compound	symmetry	case	expt.	theory	remark	result
PtS	P4_2/mmc	-	volume 18.36 Å³/atom (diffraction)	CHGNet 0.3.0 (machine-learned potential)	-	average volume per atom 19.2 A^3/atom
HfLi2	P6/mmm	-	-	rSCAN	-	electronic density of states near the Fermi level (within about 0.2 eV) 0.626 states/eV per atom; mean carrier speed at the Fermi energy 3.901 10⁵ m/s
RbLiSnCl6	P312	at 2 GPa	-	r2SCAN	-	average volume per atom 27.1 A^3/atom
AcAg2BSe3S	P1	-	-	SevenNet-0 (machine-learned potential)	-	incompressibility 49 GPa
Na3Ag3Sb2	R-3m	-	-	r2SCAN+rVV10	-	theoretical direct gap Eg,dir 0.878 eV
Li2LaAlO4	I-42m	-	-	evGW0@r2SCAN	-	theoretical direct gap Eg,dir 7.678 eV
Nb4Mn	I4/m	(001) plane strained biaxially by +3%	-	MS-PBEl	-	electronic density of states near the Fermi level (within about 0.2 eV) 0.873 states/eV per atom
PtSi	C2/m	-	-	PBEsol	-	incompressibility 181 GPa
TiMoS4	R3m	-	-	rVV10	-	incompressibility 52 GPa
LiAgZnSiSe4	I-4	-	-	PET-MAD-S 1.6+D3(BJ) (machine-learned potential)	-	formation energy per atom -0.71 eV atom⁻¹
TiPtAl	P6_3/mmc	[11-20] axis strained uniaxially by -1.2%	-	r2SCAN+SOC	-	electronic density of states near the Fermi level (within about 0.2 eV) 0.623 states/eV per atom
AlCuZn2	P63/mmc	-	-	PET-MAD-S 1.6 (machine-learned potential)	-	elastic stiffness coefficient c44 12.15 GPa; Poisson's ratio from the Hill-averaged bulk and shear moduli 0.394; longitudinal sound velocity vl (polycrystalline) 4.385 km/s; transverse sound velocity vt of the polycrystalline aggregate 1.834 km/s; Debye temperature ΘD from the average sound velocity 253.7 K
ScBiSbInO6	R3	-	-	LDA	-	theoretical electronic band gap 2.71 eV
Mg2Si2P3Sb	C2	-	-	r2SCAN	-	average volume per atom 22.8 A^3/atom
Mg3BN3	P4/mmm	-	-	PET-OMat-S (machine-learned potential)	-	lowest Γ-point phonon frequency excluding acoustic modes (imaginary reported as negative) 147.0 cm⁻¹; κl,avg (300 K) 13.66 W m-1 K-1; 300 K lattice thermal conductivity (LTC) transverse to the c axis 15.39 W m-1 K-1; lattice thermal conductivity in the c direction at 300 K 10.21 W m-1 K-1; direction-averaged lattice contribution to the thermal conductivity at 300 K with every element isotopically pure 14.08 W m-1 K-1
Ti4PN2S	P-6m2	-	-	HSE12s	-	theoretical electronic band gap 0.00 eV
Mg2SiO4	Fd-3m	[111] axis strained uniaxially by +3%	unstrained Mg2SiO4 (Fd-3m): volume 9.36 Å³/atom (diffraction)	rigid-ion Morse (force field)	-	average volume per atom 9.8 A^3/atom
C40 CrSi2	P6222	-	highest zone-centre phonon 456 cm⁻¹ (single crystal, 295 K, circularly polarised Raman)	HSE06	without LO-TO splitting	highest phonon wavenumber at q = 0 (without LO–TO splitting) 511 cm⁻¹
LuIrSi3	I4mm	-	-	PET-OMat-S (machine-learned potential)	-	formation energy per atom -0.71 eV atom⁻¹
Ti3InB	Pm-3m	-	-	HSE06	-	formation energy per atom -0.48 eV atom⁻¹
CuO	P4_2/mmc	[100] axis strained uniaxially by -1.6%	-	r2SCAN	-	electronic density of states near the Fermi level (within about 0.2 eV) 0.559 states/eV per atom; mean carrier speed at the Fermi energy 2.927 10⁵ m/s; strain energy Es 1.511 meV atom⁻¹; longitudinal stress in uniaxial tension (+) or compression (−) -2.780 GPa
ordered AlP0.25As0.25Sb0.5	R3m	-	-	CAM-B3LYP+SOC	-	elastic stiffness coefficient c33 148.3 GPa; elastic stiffness coefficient c44 38.95 GPa; Poisson's ratio from the Hill-averaged bulk and shear moduli 0.237; Vickers hardness predicted by an empirical model 6.638 GPa; longitudinal sound velocity vl (polycrystalline) 5.834 km/s; transverse sound velocity vt of the polycrystalline aggregate 3.423 km/s
SrO	P6_3/mmc	-	SrO (Fm-3m): volume 17.18 Å³/atom (diffraction)	LDA	-	average volume per atom 16.1 A^3/atom
MgMn2O3	Immm	cell parameters taken from MgCu2O3	-	PBEsol	-	electronic density of states near the Fermi level (within about 0.4 eV) 0.340 states/eV per atom; spin polarization near EF -5.68 %; maximum phonon frequency at Γ (simulation cell) 598.4 cm⁻¹; max. atomic spin moment ms 3.841 μB
Pt3Rh	Pm-3m	at p = 2 GPa	-	HSE12s+SOC	without LO-TO splitting	highest phonon wavenumber at q = 0 (without LO–TO splitting) 213 cm⁻¹
hcp Ir	-	-	-	OFR2	-	electronic density of states near the Fermi level (within about 0.4 eV) 1.212 states/eV per atom
Li2InGaO4	I-4	at 3 GPa	-	HSE06	without LO-TO splitting	highest phonon wavenumber at q = 0 (without LO–TO splitting) 686 cm⁻¹
MgGa2GeN4	I-42m	[001] axis strained uniaxially by -1%	-	BEEF-vdW	-	lowest Γ-point phonon frequency excluding acoustic modes (imaginary reported as negative) 193.6 cm⁻¹
rhombohedral ZnIn2S4	R3m	-	optical gap 2.99 eV (from a fit that assumes a direct allowed transition, at 91 K, by optical absorption, on a single crystal)	rVV10	doubtful: the gap is so narrow that the bands may be crossed or inverted	theoretical electronic band gap 0.08 eV
Ag2HgSnS4	I-42m	-	-	HSE06	-	average volume per atom 24.9 A^3/atom
Mg3ZnSe4	R-3m	-	-	LAK	-	electron effective mass 0.29 m_e
AgHg2AlTe4	I-42m	at p = 1.5 GPa	-	PBEsol	-	lowest Γ-point phonon frequency excluding acoustic modes (imaginary reported as negative) 20.48 cm⁻¹